Computed values

As measured, GaTe0.5Se0.5 (alloy, monoclinic, C2/m) has a band gap of 1.8 eV (nanostructure, photoluminescence). Within LDA, Ga2 Se1 Te1 (P-6m2) (P-6m2 order with 0% unlike pairs) is found to have a calculated band gap of 0.4 eV.
Al3 Mn1 Ni2 (P4/mmm) was studied in SevenNet-l3i5 (machine-learned potential) (remark: not the ground state), where its compression modulus equals 173 GPa.
Experimentally, unstrained CdTe (F-43m) has an electron mass of 0.11 m_e (density-of-states). Within MVS, cadmium telluride (CdTe) (P42/mnm) (+2.25% shear strain between [001] and [110]) is found to have an effective mass of electrons of 0.18 m_e.
Within PBEsol, Mg3OSe2 (Immm) is found to have an enthalpy of formation of -1.5 eV per atom.